Computed values

compound & space group & case & theory & remark & result & expt. \\
\hline
CrN & P63/mmc & (11-20)-oriented surface, d_slab = 5.3 Å & PBEsol & - & work function 4.5 eV & - \\
trirutile Ta2VO6 & - & Ge_O (site 1 of 2), site fraction 1/24 & r²SCAN+rVV10 & not the ground state & substitution energy 9.4 eV & - \\
Nb2CuCS2 & P3m1 & W_Nb (3-fold site), site fraction 1/8 & r2SCAN & - & substitution energy 2.0 eV & - \\
EuIrAl4Si2 & P4/mmm & Ni_Ir, site fraction 1/4 & PBEsol & - & lattice constant a 4.154 Å; lattice constant c 8.134 Å; mean distance from the doped site to its 8 nearest neighbours 2.444 Å; change in volume per atom -1.270 % & - \\
hexagonal GaTe & P63/mmc & - & B3LYP & - & calculated widest gap near the Fermi level 1.275 eV; calculated gap between filled and empty levels 1.275 eV & GaTe (P63/mmc): smallest direct gap 1.45 eV (film, optical transmission) \\
Mn5Ge & Cmmm & (1 0 0)-oriented surface, d_slab = 7.4 Å & optPBE-vdW & doubtful: it includes the strain energy of another functional's geometry & surface energy 2.6 J/m² & - \\
OsHBr2Cl4 & C2/m & - & HSE06+D3 & - & density 3.781 g/cm³; mean distance to the nearest neighbour 2.055 Å; lattice constant a 6.688 Å; lattice constant b 11.03 Å; lattice constant c 6.416 Å; β of the conventional cell 113.9 ° & - \\
Ga4TeS3 & Cm & As_Te, site fraction 1/4 & HSE06+D3(BJ) & - & calculated widest gap near the Fermi level 1.608 eV; calculated gap between filled and empty levels 0.000 eV & - \\
WMoS4 & Cmm2 & 2D sheet, 1L & HSEsol & - & calculated smallest direct gap 2.202 eV & bulk WMoS4 (alloy, P63/mmc): smallest direct gap 1.92 eV (80 K, reflectance) \\
Sc6CuAuAl4 & I4/mmm & - & r²SCAN+SOC & doubtful: the cell and its end members may not have kept one structure & energy of mixing from Sc3CuAl2 and Sc3AuAl2 in the P4/mmm structure 0.094 meV/atom & - \\
In2Se & P63/mmc & (0001) surface, 11.3 Å film & PET-OMat-S (machine-learned potential) & - & surface energy 0.2 J/m² & - \\
MoGe2 & P6222 & - & optB86b-vdW & - & reflectance at 589 nm 58.80 %; extinction coefficient at 589 nm 3.564; refractive index at 193 nm 1.523; extinction coefficient at 193 nm 3.514 & - \\
Ti2Pt2InBi & I-42d & (1 1 0)-oriented surface, d_slab = 4.4 Å & rMS-RPBEl & - & work function 4.0 eV & - \\
TiRuSi & Pnma & (0 1 0)-oriented surface, d_slab = 7.9 Å & r2SCAN & - & work function 4.6 eV & - \\
LaFI2 & P63/mmc & 2D sheet, 2L & r²SCAN+D3(BJ) & - & calculated smallest direct gap 3.077 eV & - \\
EuOBr & P4/nmm & - & PBEsol+SOC & - & density of states within about 0.2 eV of the Fermi level 1.800 states/eV per atom; largest spin moment on one atom 6.022 μB; largest orbital moment on one atom, in size 0.986 μB & - \\